When orthorhombic CoFeMnSi6 (Pmm2) is calculated with DFT-r2SCAN, the volume per atom is 12.4 Å^3/atom.
We ran DFT-r2SCAN on rhombohedral Ni3Mg2GeO8 (R3m) and found that its ρ is 5.05 g/cm3, its decomposition energy ΔEd (compound minus competing phases) is 83 meV atom⁻¹, its cohesive energy per atom is 4.91 eV per atom and its DOS at EF is 0.24 per eV per atom.
As measured, GdBO3 (P63/mmc) has a volume of 12.60 Å³/atom (diffraction). We ran DFT-PBE on monoclinic GdBO3 (gadolinium borate) (P2_1/c) and found that its volume per atom is 10.2 Å^3/atom.
We ran DFT-r2SCAN on monoclinic Nb2Hf2Mg3S8 (Cm) and found that its bulk modulus B0 is 103 GPa.
We ran DFT-r2SCAN on trigonal BaRaPo2 (P-3m1) and found that its theoretical bandgap energy is 2.00 eV.
We ran DFT-r2SCAN on hexagonal PtLaSb (P6_3mc) (species: H2) and found that its energy released on H2 uptake is 0.51 eV per molecule and its first-step gravimetric H2 capacity is 0.22 %.
We ran r2SCAN+rVV10 on tetragonal AuRbBr3 (I4/mmm) and found that its ρ is 5.35 g/cm3, its decomposition energy ΔEd (compound minus competing phases) is -5 meV atom⁻¹ and its cohesive energy per atom is 2.75 eV per atom.
We ran r2SCAN+rVV10 on Ta3MoCN3 (Pmm2) and found that its volume per atom is 10.6 Å^3/atom.
When defect chalcopyrite Al2HgTe4 is calculated with an optimally tuned hybrid with spin-orbit coupling, the theoretical bandgap energy is 1.97 eV.
When cubic BiMnAs2 (Fd-3m) is calculated with DFT-r2SCAN, the E_form is -0.12 eV per atom.
We ran DFT-r2SCAN on triclinic Hf7Ge3O20 (P1) and found that its net magnetic moment μ is 0.00 Bohr magnetons per atom.
When trigonal AgLiCs2F6 (P-3m1) is calculated with DFT-r2SCAN, the volume per atom is 17.8 Å^3/atom.
We ran r2SCAN+U+rVV10 on MnBrCl (P212121) and found that its volume per atom is 24.3 Å^3/atom.
We ran r2SCAN+rVV10 on orthorhombic VAgCl6 (Fddd) and found that its ρ is 3.25 g/cm3, its decomposition energy ΔEd (compound minus competing phases) is 20 meV atom⁻¹ and its cohesive energy per atom is 3.11 eV per atom.
When CuFeCl6 (P2/c) is calculated with r2SCAN+rVV10, the E_form is -0.87 eV per atom.
When orthorhombic BiF5 (bismuth pentafluoride) (Immm) is calculated with r2SCAN+D4, the E_form is -1.92 eV per atom.